Computed values

crystal & symmetry & system & theory & remark & result & lab value \\
\hline
HfTiSi$_{2}$ & Pmc2$_{1}$ & - & DFT (LDA) & - & lattice constant a 3.665 Å; lattice constant b 10.10 Å; lattice constant c 6.632 Å & - \\
HgIn & R-3m & (11-20) surface, 11.1 Å film & PBE+D4 & - & density of states within about 0.2 eV of the Fermi level 0.497 states/eV per atom & - \\
AlIn$_{2}$GaP$_{3}$As & Cm & - & PBE+D3(BJ)+SOC & doubtful: it includes the strain energy of another functional's geometry & energy of formation -0.30 eV per atom & - \\
ZrVF$_{6}$ & I4/mmm & Ti$_{\mathrm{V}}$, 1 in 4 & DFT-PBEsol & - & net spin moment of the cell 1 μB; largest spin moment on one atom 2.071 μB & - \\
HfZrTi$_{2}$O$_{8}$ & I$\bar{4}$ & Vac$_{\mathrm{Ti}}^{×}$ (site 1 of 2), 24-atom cell, from the pure elements & DFT-r2SCAN & doubtful: it includes the strain energy of another functional's geometry & defect formation energy 15.67 eV & - \\
zinc diphosphide & - & (001)-oriented film, about 14 Å thick, with Sb for the outermost P & PBE0@PBE & - & electron affinity 2.58 eV & - \\
Sc2O3 & R-3c & (0001) surface, 9.6 Å film & DFT-PBEsol & doubtful: it includes the strain energy of another functional's geometry & surface energy 1.31 J/m² & - \\
columbium carbide & - & (110)-oriented film, about 13 Å thick & DFT-PBEsol & - & work function 3.92 eV & - \\
tantalum(III) nitride(10$\bar{1}$0) surface & P$\bar{6}$2m & 10.5 Å film & DFT-PBEsol & - & mean distance to the nearest neighbour 2.017 Å; distance between the film's outermost nuclei 8.944 Å; shortest distance between two atoms 1.918 Å & - \\
elemental rhodium(111) surface & - & 6.6 Å film & DFT-r2SCAN & - & work function 5.01 eV & work function 5.6 eV ((111) face) \\
CsCNS & Pnma & B$_{\mathrm{C}}$, 1 in 8 & r²SCAN+D3(BJ) & - & computed widest gap near the Fermi level 3.812 eV; computed gap between filled and empty levels 0.799 eV & - \\
CrNiTe$_{2}$(11$\bar{2}$0) surface & P$\bar{3}$m1 & 6.0 Å film & DFT-PBE & doubtful & mean distance to the nearest neighbour 2.584 Å; distance between the film's outermost nuclei 4.210 Å; shortest distance between two atoms 2.506 Å & - \\
C54 titanium disilicide(001) surface & Fddd & 8.5 Å film & vdW-DF-cx & - & density of states within about 0.2 eV of the Fermi level 0.735 states/eV per atom & - \\
NiFe(100) surface & C2/m & 16.4 Å film & DFT-PBE & - & surface energy 2.02 J/m² & - \\
PbCdTe$_{2}$ & R$\bar{3}$m & Fe$_{\mathrm{Pb}}$, 1 in 7 & DFT (LDA) & - & lattice constant a 4.309 Å; lattice constant c 20.99 Å; mean distance from the doped site to its 6 nearest neighbours 2.794 Å; change in volume per atom -3.359 % & - \\
HfSTe & P3m1 & isolated sheet, 4 layers & PBE+D3(BJ) & - & cleavage energy 0.46 J/m² & - \\
Ge$_{4}$Si & I$\bar{4}$m2 & Vac$_{\mathrm{Ge}}^{×}$ (site 2 of 5), 50-atom cell, Si-rich & DFT (LDA) & doubtful: it includes the strain energy of another functional's geometry & defect formation energy 3.53 eV & - \\
Mg$_{2}$SnSiN$_{4}$(100) surface & I$\bar{4}$ & 11.8 Å film & HSE06@PBE & - & ionization potential 5.86 eV & - \\
Ge$_{2}$SSe & P2$_{1}$/m & isolated sheet, 2 layers & HSE06@PBE & - & electron affinity 3.33 eV & - \\
Al$_{2}$Cu & Cmcm & - & DFT-PBEsol & - & density of states within about 0.4 eV of the Fermi level 0.345 states/eV per atom & - \\
monoclinic caustic soda & - & Sr$_{\mathrm{Na}}$, 1 in 16 & HSE06+D3(BJ)-ATM & doubtful: the moment doesn't fit the electron count, so bands are partly filled on this k-mesh & computed widest gap near the Fermi level 3.838 eV; computed gap between filled and empty levels 0.000 eV; net spin moment of the cell 0.750 μB; largest spin moment on one atom 0.012 μB & - \\
ZnBi2O6 & P42/mnm & - & DFT-PBE & - & lattice constant a 4.939 Å; lattice constant c 9.932 Å; density 7.940 g/cm³; mean distance to the nearest neighbour 2.120 Å; shortest distance between two atoms 2.114 Å & a = 4.841, c = 9.751 Å (trirutile, X-ray diffraction) \\
zinc-blende ZnS & F-43m & - & DFT-PBEsol & - & lattice constant a 5.358 Å; density 4.207 g/cm³; mean distance to the nearest neighbour 2.320 Å; mean distance from S to its 4 nearest neighbours 2.320 Å & a = 5.406 Å (sphalerite, synthetic), density 4.1 g/cm³ (sphalerite) \\
titanium(IV) oxide(10$\bar{1}$1) surface & P3$_{1}$21 & 7.8 Å film & SCAN & doubtful: it includes the strain energy of another functional's geometry & surface energy 0.31 J/m² & TiO2 (rutile, P42/mnm): mean surface energy 2.2 J/m² (surface enthalpy) \\